{"formula": "In2TeSe", "sg": "R3m", "case": "sheet, 1 layer", "xc": "PBEsol+D3", "remark": "doubtful", "E_vac − E_CBM [eV]": 4.27}
{"formula": "K2NaCl3 (11-20) surface", "sg": "P-3m1, no. 164", "case": "6.5 Å film", "xc": "PBE", "E_vac − E_VBM [eV]": 5.76}
{"formula": "LiAgCl2", "sg": "Pmmn, no. 59", "xc": "PBE", "electron effective mass [m_e]": 0.40}
{"formula": "NbSSe", "sg": "P6_3mc, no. 186", "case": "atomically thin sheet, 3 layers", "xc": "PBE+D3(BJ)", "cleavage energy [J/m^2]": 0.56}
{"formula": "Ru5Pt3", "sg": "C2, no. 5", "case": "Au_Pt (site 1 of 2), 8.33% Au", "xc": "PBE", "DOS within ~0.4 eV of EF [states/eV per atom]": 1.069}
{"formula": "antiperovskite Y3TlC", "xc": "PBEsol", "unit-cell parameter a [angstrom]": 4.862}
{"formula": "hexagonal GaTe", "sg": "P6_3/mmc, no. 194", "case": "atomically thin sheet, 4 layers", "xc": "PBE+D3(BJ)", "average nearest-neighbor distance ⟨dNN⟩ [angstrom]": 2.564, "geometric thickness (center to center of the outermost atoms) [angstrom]": 30.09, "mean interlayer distance [angstrom]": 8.357}
{"formula": "ordered Cd0.5Hg0.5Te", "sg": "P-4m2, no. 115", "xc": "Stillinger-Weber (force field)", "Γ-point frequency of the computational cell's topmost phonon branch [cm^-1]": 193.6, "energy of mixing ΔE_mix (reference states: HgTe and CdTe, both in space group F-43m) [meV/atom]": 0.02}
{"formula": "HfNbO4", "sg": "P-4m2", "case": "Sb substituting for Nb, 1 in 4", "xc": "MACE-MPA-0 (machine-learned potential)", "substitution energy [eV]": 1.58}
{"formula": "AgP2BiSe6", "sg": "R-3, no. 148", "case": "atomically thin sheet, 4 layers", "xc": "LDA", "E_vac − E_VBM [eV]": 5.68}
{"formula": "HfN", "sg": "P63/mmc", "case": "(10-10) surface, 10.9 Å film", "xc": "PBE", "average nearest-neighbor distance ⟨dNN⟩ [angstrom]": 2.233, "slab thickness between the outermost nuclei [angstrom]": 9.593, "smallest interatomic separation [angstrom]": 2.187}
{"formula": "WSnS2Te2 (110) surface", "sg": "Imm2, no. 44", "case": "10.7 Å film", "xc": "revPBE", "E_vac − E_CBM [eV]": 4.58}
{"formula": "TiS2", "case": "As_S in a sheet, 1 in 24", "xc": "PBE", "unit-cell parameter a [angstrom]": 3.406, "geometric thickness (center to center of the outermost atoms) [angstrom]": 3.100, "mean dopant–neighbour distance over the 3 closest atoms [angstrom]": 2.619, "relative variation of the area per atom [%]": -0.372}
{"formula": "beta-Co", "xc": "optB88-vdW", "DOS within ~0.4 eV of EF [states/eV per atom]": 1.187, "spin polarisation of the electronic states near the Fermi level [%]": -62.50, "GH [GPa]": 96.14, "E_Hill [GPa]": 251.1, "elastic stiffness coefficient c11 [GPa]": 288.9, "elastic stiffness coefficient c12 [GPa]": 179.3, "measured": "Young's modulus 199.7 GPa (β (fcc), 298 K), C11 225 GPa (298 K), C12 160 GPa (298 K); Co (P63/mmc): shear modulus 76.532 GPa"}
{"formula": "CuPt-ordered GaAs0.5Sb0.5 (11-20) surface", "case": "6.3 Å film", "xc": "LDA", "work function Φ [eV]": 5.00}
{"formula": "MgGdGa", "sg": "P-62m, no. 189", "xc": "r²SCAN", "maximum site-projected spin moment [μ_B]": 7.087}
{"formula": "Pb3SSeTe (100) surface", "sg": "I4mm, no. 107", "case": "6.5 Å film", "xc": "PBEsol", "average nearest-neighbor distance ⟨dNN⟩ [angstrom]": 2.784, "slab thickness between the outermost nuclei [angstrom]": 4.601, "smallest interatomic separation [angstrom]": 2.534}
{"formula": "VSnSe4", "sg": "P2/m, no. 10", "case": "atomically thin sheet, 1 layer", "xc": "LDA", "DOS within ~0.2 eV of EF [states/eV per atom]": 0.502, "spin polarisation of the electronic states near the Fermi level [%]": 54.04, "maximum site-projected spin moment [μ_B]": 1.154}
{"formula": "alpha-GeS", "xc": "vdW-DF", "calculated minimum direct band gap [eV]": 1.377, "measured": "smallest direct gap 1.59 eV (single crystal, 295 K, photoreflectance)"}
{"formula": "VPt3Se8", "sg": "P-3m1, no. 164", "xc": "PBE+D3(BJ)", "net magnetization [Bohr magnetons per atom]": 0.14}
{"formula": "PbSiGe2", "sg": "P3m1", "case": "(11-20) surface, 8.3 Å film", "xc": "PBEsol", "surface energy per unit area [J/m^2]": 0.60}
{"formula": "pyrite-type PdSe2", "case": "P_Se, 1 in 16", "xc": "PBE", "unit-cell parameter a [angstrom]": 6.239, "mean dopant–neighbour distance over the 4 closest atoms [angstrom]": 2.419, "atomic volume change ΔΩ/Ω0 [%]": -1.370}
{"formula": "rutile GeO2", "case": "Li_i (q = 0), 24-atom cell, O-rich", "xc": "rSCAN", "remark": "doubtful: it includes the strain energy of another functional's geometry", "defect formation enthalpy ΔHf [eV]": 0.86}
{"formula": "Si (001) surface", "case": "10.9 Å film, hydrogen-capped", "xc": "LDA", "E_vac − E_VBM [eV]": 5.13}
{"formula": "GeP3 (10-11) surface", "sg": "R-3m, no. 166", "case": "15.4 Å film", "xc": "PBE", "DOS within ~0.2 eV of EF [states/eV per atom]": 0.206}
{"formula": "HfZrN2Cl2", "sg": "C2/m, no. 12", "case": "atomically thin sheet, 1 layer", "xc": "PBE+D3(BJ)", "average nearest-neighbor distance ⟨dNN⟩ [angstrom]": 2.324, "geometric thickness (center to center of the outermost atoms) [angstrom]": 6.242, "unit-cell parameter a [angstrom]": 3.584, "length of lattice vector b [angstrom]": 6.208}
{"formula": "AlVC2 (11-20) surface", "sg": "R3m, no. 160", "case": "6.5 Å film", "xc": "PBE", "E_vac − E_CBM [eV]": 3.85}
{"formula": "SnSb2Te4", "case": "atomically thin sheet, under +1% of biaxial strain in its plane", "xc": "PBEsol", "calculated width of the largest electronic gap close to EF [eV]": 0.513, "calculated electronic gap between occupied and empty levels [eV]": 0.513}
{"formula": "B2 TiCo", "sg": "Pm-3m", "case": "(110) surface, 8.4 Å film", "xc": "vdW-DF", "work function Φ [eV]": 3.66}
{"formula": "CdHgZn2S4", "sg": "P3m1", "case": "under +2.4% of biaxial strain in the (0001) plane", "xc": "PBEsol", "unit-cell parameter a [angstrom]": 4.039, "unit-cell parameter c [angstrom]": 12.87}
{"formula": "Mo2S2SeTe", "sg": "Cm", "case": "sheet, 2 layers", "xc": "PBE+D3(BJ)", "cleavage energy [J/m^2]": 0.69}
{"formula": "ScAl2N3", "sg": "Immm, no. 71", "case": "H_i (q = 0), 30-atom cell, from the pure elements", "xc": "r²SCAN", "defect formation enthalpy ΔHf [eV]": 2.74}